Crystal; Symmetry; Case; observed; Method; Remark; Volume [Å³ per atom]
BeHg3S4 (beryllium mercury sulfide); I-42m; under biaxial strain of -1% in the (001) plane; -; HISS; -; 22
Rh-Cu compound Rh5Cu; P4/mmm; under 12 GPa; -; PET-OMat-S (machine-learned potential); -; 13
K3TlIn2I6 (potassium thallium indium iodide); Cm; -; -; r2SCAN; -; 44
Pb2ClF5; I4mm; -; -; HSE06; -; 25
ScIr3B2; P6/mmm; -; -; PBEsol; -; 13
LiIBr2; P6_3/mmc; uniaxial strain ∥ [1-100]: -2%; -; PBEsol; -; 30
Sr-Y-Cd compound SrYCd4; I-4m2; -; -; PBEsol; -; 27
Ca-Cu-Sn compound CaCu2Sn2; C2/m; uniaxial strain ∥ [001]: -1.5%; -; PBEsol; -; 21
Ba2Ca3Bi2O2 (barium calcium bismuth oxide); P-4m2; -; -; MACE-MPA-0 (machine-learned potential); -; 30
Pd2In3; P-3m1; -2.4% uniaxial strain along [0001]; -; HSE06; -; 20
Sc-Ru-Zn compound ScRuZn2; I4/mmm; -; -; rev-vdW-DF2; -; 15
LaAuZnGa2; I-4m2; -; -; r2SCAN; -; 20
Zn2Hg2SSeTe2; Fmm2; -; -; PBEsol; -; 27
ScInY2N4 (scandium indium yttrium nitride); C2/m; -; -; PBEsol; -; 13
W-Pt-Rh compound WPtRh; I4mm; -; -; MACE-MPA-0 (machine-learned potential); -; 15
In2GaSb2As; P3m1; -; -; vdW-DF-C09; -; 31
Nb2Ni3RhAl6; I4mm; at 20 GPa; -; r2SCAN; -; 12
Co-Al-Ga compound Co2AlGa2; P-3m1; -; -; OFR2; -; 13
Ta6Te3S; Amm2; -; -; r2SCAN+D3(BJ); -; 21
Mo-Al compound MoAl; P6_3/mmc; -; -; SCAN; -; 15
In4NPAs2; P-4m2; -; -; SCAN; -; 24
B2 TiRu; Pm-3m; -; volume 14.47 Å³/atom (diffraction); vdW-DF-cx; -; 14
Hf2SSe2Te; Pm; -; -; rVV10; -; 27
PbSiO4; Cmmm; -; -; r2SCAN; -; 11
Ni-In compound NiIn2; Fm-3m; under biaxial strain of +2% in the (001) plane; -; PBEsol; -; 20
Sc-Y-Ag compound ScY3Ag2; P4/mmm; -; -; MACE-MPA-0 (machine-learned potential); -; 26
TaW2Nb; F-43m; -; -; LAK; -; 17
InVO4; Cmcm; +0.8% uniaxial strain along [100]; unstrained InVO4 (Cmcm): volume 13.53 Å³/atom (diffraction); LDA; -; 13
CaVZnF6 (calcium vanadium zinc fluoride); P312; -; -; CAM-B3LYP; -; 13
TlHSnF6; P1; -; -; PBEsol; doubtful; 17
RaCd2As2; P-3m1; -; -; PBEsol; -; 28
ZrSi (zirconium silicide); F-43m; -; ZrSi (Cmcm): volume 17.49 Å³/atom (diffraction); PET-OMAD-S (machine-learned potential); -; 27